Calculated properties

We ran AM05 on orthorhombic tungsten diphosphide in Cmc2_1 and found that its electronic density of states near the Fermi level (within about 0.2 eV) is 0.179 states/eV per atom.

When rhombohedral zinc oxide in R3m is calculated with DSH, the calculated bandgap energy is 3.60 eV. In experiments on ZnO (hexagonal, P63mc), the band gap is 3.3 eV.

We ran vdW-DF-cx on tetragonal CdSnS2 in P4/mmm and found that its ΔHf is -0.58 eV atom⁻¹.

We ran LDA on beta1-Cu3Al (-1% axial strain in the [001] direction) and found that its lowest zone-center optical phonon frequency (negative if imaginary) is 165.7 cm-1.

We ran HSE06 on tetragonal Co2Pt2IrAl in P4mm and found that its lowest zone-center optical phonon frequency (negative if imaginary) is 73.44 cm-1.

We ran r²SCAN on monoclinic Ca2Ti2SnSiO10 in C2 (ε_biax = +0.75% in the (010) plane) (remark: without LO-TO splitting) and found that its ω_max(Γ) is 925 cm-1.

When cubic magnesium hexafluorotitanate in Fm-3m (in the unit cell of MgZrF6) is calculated with HSE06+BSE, the binding energy of the lowest zero-momentum exciton is 3.722 eV, the lowest optically allowed excitonic transition energy is 4.176 eV and the index of refraction n at a wavelength of 589 nm accounting for electron-hole attraction is 1.577.

When NaCl-type scandium monoselenide is calculated with MACE-MPA-0 (machine-learned potential) (remark: without LO-TO splitting), the ω_max(Γ) is 193 cm-1.

We ran GGA-PBEsol on SnGeTe2 in Pm and found that its volume is 29.0 Å^3/atom.

We ran LDA on orthorhombic KZnCl3 in Cmc2_1 and found that its calculated direct band gap is 3.614 eV.

When tetragonal FeCo2Ga3 in P4/mmm is calculated with PET-OMat-S (machine-learned potential), the lowest zone-center optical phonon frequency (negative if imaginary) is 118.0 cm-1.

We ran LDA on tetragonal calcium metatantalate in P4/mmm and found that its volume is 13.1 Å^3/atom. As measured, CaTa2O6 (Pnma) has a volume of 12.41 Å³/atom (diffraction).

We ran GGA-PBEsol on monoclinic SrCu2Ga in C2/m and found that its volume is 20.3 Å^3/atom. As measured, SrCu2Ga (R-3m) has a volume of 20.96 Å³/atom (diffraction).

We ran EAM (force field) on cubic Cu6MgAl in Fm-3m and found that its lowest zone-center optical phonon frequency (negative if imaginary) is 35.15 cm-1.

When monoclinic VTa2Nb2 in C2/m is calculated with HSE06, the electronic density of states near the Fermi level (within about 0.2 eV) is 0.948 states/eV per atom.

When SnCl4 in P-43m is calculated with PET-OMAD-S+D3(BJ) (machine-learned potential), the volume is 28.1 Å^3/atom.